Calculated properties

Calculations on W2Nb in Fd-3m, no. 227 with HSE06 yield a DOS within ~0.2 eV of EF of 0.637 states/eV per atom.
Calculations on Ti4Mn3Rh in P4/mmm (-4.5% uniaxial strain along [110], other dimensions held) with AM05 yield a DOS within ~0.2 eV of EF of 0.812 states/eV per atom.
Calculations on Al2CuNi in Imm2, no. 44 (+2% biaxial strain in the (001) plane) with MS-B86bl yield a DOS within ~0.2 eV of EF of 0.391 states/eV per atom and a mean magnitude of the group velocity on the Fermi surface of 6.525 10⁵ m/s.
With r2SCAN, we obtain for GaInPt in P4/nmm, no. 129 a DOS within ~0.2 eV of EF of 0.383 states/eV per atom.
With HSE12s, we obtain for Zr2WGe2 in P4/mbm a DOS within ~0.2 eV of EF of 0.228 states/eV per atom.
Calculations on Pb2CuAgBa in P4/nmm, no. 129 with HSE06 yield a DOS within ~0.2 eV of EF of 0.441 states/eV per atom.
Calculations on As2Ga2S3Te3 in R3m, no. 160 (+1% biaxial strain in the (0001) plane, other dimensions held) with r2SCAN+rVV10 (remark: doubtful: the average over energy may be far from the value at the Fermi level itself, and can even change the other way) yield a DOS within ~0.2 eV of EF of 0.108 states/eV per atom.
With v2-sregTM, we obtain for Ni2In3 in P-3m1 (-0.75% uniaxial strain along [11-20]) a DOS within ~0.2 eV of EF of 0.337 states/eV per atom.
Calculations on Zn3Nb4 in P6/mmm, no. 191 (on the lattice of Nb4Al3) with r2SCAN (remark: doubtful) yield a DOS within ~0.2 eV of EF of 0.573 states/eV per atom.
Calculations on Ru7Ni in Fm-3m, no. 225 with MS0 yield a DOS within ~0.2 eV of EF of 0.769 states/eV per atom.
Calculations on Al4Cu2Co in R-3m, no. 166 with HSE06 yield a DOS within ~0.2 eV of EF of 0.248 states/eV per atom, a spin polarization ratio near the Fermi energy of 5.96 % and a maximum spin magnetic moment on a single atom of 1.861 μB.
Calculations on PdZrGe in P63mc, no. 186 with LDA (VWN) yield a DOS within ~0.2 eV of EF of 0.289 states/eV per atom.
With r2SCAN, we obtain for Al4Ni2IrRu in Pmm2, no. 25 (+1.5% biaxial strain in the (001) plane) (remark: doubtful: the k-mesh, or the interpolation on it, may be too coarse) a DOS within ~0.2 eV of EF of 0.409 states/eV per atom.
With r2SCAN, we obtain for InZnGeAs3 in Cm, no. 8 (-3% biaxial strain in the (001) plane) a DOS within ~0.2 eV of EF of 0.011 states/eV per atom, a strain energy of 16.86 meV/atom and a mean in-plane stress (negative in compression) of -3.775 GPa.
Calculations on AlCuCo3Ti in Amm2, no. 38 with PBEsol+SOC (remark: doubtful: the result may owe much to the strain of another method's geometry) yield a DOS within ~0.2 eV of EF of 1.204 states/eV per atom and a maximum spin magnetic moment on a single atom of 1.358 μB.
Measurements on Mn3Ge (P63/mmc) find an ordered moment of 2.5 μB (for Mn, roughly, at 100 K, by neutron diffraction, on a powder). With SOGGA, we obtain for Mn3Ge in P63/mmc, no. 194 (at 8 GPa) a DOS within ~0.2 eV of EF of 1.293 states/eV per atom, a spin polarization ratio near the Fermi energy of 54.55 % and a maximum spin magnetic moment on a single atom of 1.369 μB.
Calculations on Sn6V2Nb in C222, no. 21 with SOGGA yield a DOS within ~0.2 eV of EF of 0.650 states/eV per atom, a spin polarization ratio near the Fermi energy of 33.90 % and a maximum spin magnetic moment on a single atom of 0.841 μB.
With PBEsol+SOC, we obtain for Ti2Sc4N in I4/mmm, no. 139 a DOS within ~0.2 eV of EF of 1.520 states/eV per atom, a maximum spin magnetic moment on a single atom of 1.106 μB and a magnitude of the largest atomic orbital magnetic moment of 0.018 μB.
Calculations on Pt3Ti2 in Cmcm, no. 63 (+1.6% uniaxial strain along [001]) with r2SCAN yield a DOS within ~0.2 eV of EF of 0.579 states/eV per atom, a strain energy of 2.953 meV/atom and a longitudinal stress in uniaxial tension (+) or compression (−) of 3.937 GPa.
Calculations on SnTi2 in P63/mmc, no. 194 (+3% uniaxial strain along [11-20], other dimensions held) with PBEsol yield a DOS within ~0.2 eV of EF of 0.660 states/eV per atom, a strain energy of 10.63 meV/atom and a longitudinal stress in uniaxial tension (+) or compression (−) of 6.127 GPa.
With OFR2, we obtain for AgKCl3 in R-3c, no. 167 (-1.6% biaxial strain in the (0001) plane) a DOS within ~0.2 eV of EF of 0.265 states/eV per atom.
Measurements on unstrained SnCo2Ti (Fm-3m) find an ordered moment of 1.03 μB (for Co, Moment per Co). Calculations on L21 SnCo2Ti (+3% biaxial strain in the (110) plane, other dimensions held) with LDA yield a DOS within ~0.2 eV of EF of 0.825 states/eV per atom, a mean magnitude of the group velocity on the Fermi surface of 1.908 10⁵ m/s, a spin polarization ratio near the Fermi energy of -14.06 %, a maximum spin magnetic moment on a single atom of 0.831 μB, a strain energy of 30.03 meV/atom and a mean in-plane stress (negative in compression) of 11.66 GPa.
With PBEsol+SOC, we obtain for GdPd3B in Pm-3m a DOS within ~0.2 eV of EF of 0.797 states/eV per atom, a maximum spin magnetic moment on a single atom of 6.730 μB and a magnitude of the largest atomic orbital magnetic moment of 0.085 μB.
With PBEsol, we obtain for BaSbAs in P21/m (remark: doubtful) a DOS within ~0.2 eV of EF of 0.320 states/eV per atom.